Task: estimate the DFT-LDA result for PtSb2 (space group P-3m1).
Answer: formation energy -0.26 eV/atom
As measured, PtSb2 (Pa-3) has a formation enthalpy of -161 kJ/mol (at 298 K, by direct synthesis calorimetry).

Q: What does DFT-LDA give for Hf3ZrSe8 (space group C2/m)?
A: The formation energy is -1.21 eV/atom.

Q: What does SevenNet-0 (machine-learned potential) give for titanium orthosilicate (space group P6_3mc)?
A: The formation energy is -2.96 eV/atom.

Task: estimate the DFT (r2SCAN) result for C4Mo3Si (space group P-43m) (remark: doubtful: it includes the strain energy of another functional's geometry).
Answer: formation energy 0.39 eV/atom